- HfZr5N3 (C2/m, no. 12): DFT-r2SCAN bulk modulus B_0 173 GPa
- Zr8C4O (P-4m2, no. 115), F_i defect: DFT-r2SCAN binding energy of a single interstitial F atom 4.41 eV, volume change on inserting one F atom 2.1 Å^3, total magnetic moment of the cell with one extra F atom relative to the pristine cell 0.00 μB
- Zr3N (R-3c, no. 167), dilute limit of Si doping: DFT-r2SCAN ΔH_sol(Si) -0.18 eV, solution energy of Si referenced to its chemical potential at saturation 2.29 eV, change in crystal volume on incorporating a single silicon impurity 16.9 Å^3
- CaCoSi2O6 pyroxene: r2SCAN+U density ρ 3.75 g/cc, ΔE vs. competing phases -9 meV atom⁻¹
- WMo7(P2O7)8 (P-1, no. 2): r2SCAN+U mean atomic volume 13 Å^3/atom
- Y7Zr8TiN16 (P-1): DFT-r2SCAN E_form -1.9 eV per atom
- Lu6Ge4O17 (P2/c, no. 13): DFT-HSE06 computed smallest direct gap 5.38 eV
- GdSnSbO6 (P312, no. 149): DFT-r2SCAN (remark: the magnetic order is undecided) largest site-resolved magnetic moment 6.88 μB, magnetic polarization J 0.68 T, FM stabilisation energy against the most favourable competing order 0.0 meV per magnetic atom
- sudovikovite (PtSe2): r2SCAN+D4 energy of exfoliation 19.8 meV/Å^2
- Li2CdGeS4 (Pmn21, no. 31): DFT-r2SCAN mean atomic volume 21 Å^3/atom; vs experiment: volume 21.10 Å³/atom (296 K, diffraction)
- MgHgSeS (R3m, no. 160), As_i defect: r2SCAN+rVV10 binding energy of a single interstitial As atom -2.46 eV, volume change on inserting one As atom 17.0 Å^3, total magnetic moment of the cell with one extra As atom relative to the pristine cell 1 μB
- Bi2S3 (R-3m, no. 166): r2SCAN+rVV10 shear modulus of elasticity 21 GPa, Young's modulus of elasticity 53 GPa; vs experiment: Bi2S3 (Pnma): Young's modulus 41.5 GPa
- LaSnBi (Cmcm): DFT-PBEsol E_surf for the lowest-energy termination of the most easily formed face 0.67 J/m^2, work function of the most stable termination of the lowest-energy surface 3.53 eV
- CaBiVO5 (Pbca): DFT-HSE06 computed smallest direct gap 4.67 eV
- scheelite-type BaWO4: DD-RSH-CAM bandgap calculated with the DD-RSH-CAM functional 8.30 eV
- Y3BiS6 (P21/m, no. 11), (001) surface: DFT-r2SCAN surface energy per unit area 0.5 J/m^2
- K3SbSe3 (P213, no. 198): r2SCAN+rVV10 magnetic moment per atom 0.0 μB/atom
- Mn4FeGe (C2/m): DFT-r2SCAN largest site-resolved magnetic moment 3.45 μB, magnetic polarization J 0.00 T, abs((N_↑ − N_↓)/(N_↑ + N_↓)) at E_F 0.00 %, FM stabilisation energy against the most favourable competing order -149 meV per magnetic atom
- Ga2IrO6 (Pnnm, no. 58): DFT-r2SCAN largest site-resolved magnetic moment 0.39 μB, magnetic polarization J 0.00 T, abs((N_↑ − N_↓)/(N_↑ + N_↓)) at E_F 0.00 %, FM stabilisation energy against the most favourable competing order -18 meV per magnetic atom
- V5Te8 (C2/m, no. 12): DFT-r2SCAN bulk modulus B_0 49 GPa
- La4Sb2O (I4/mmm, no. 139), (001) surface: DFT-r2SCAN (remark: on (001), N next to La, H to La and Sb) kinetic barrier to dissociative adsorption of NH3 gas with the r2SCAN meta-GGA 0.51 eV, kinetic barrier to dissociation of surface-bound NH3 with the r2SCAN meta-GGA 1.37 eV, r2SCAN transition-state energy for NH3 dissociation 0.514 eV
- Tm2MoAl3 (R-3m, no. 166): DFT-r2SCAN mean atomic volume 19 Å^3/atom
- Ca3Hg2Se5 (I-4m2, no. 119): r2SCAN+rVV10 magnetic moment per atom 0.0 μB/atom
- NdRhGe (Pnma, no. 62): DFT-r2SCAN density ρ 8.89 g/cc, ΔE vs. competing phases 7 meV atom⁻¹, D(E_F) 0.60 per eV per atom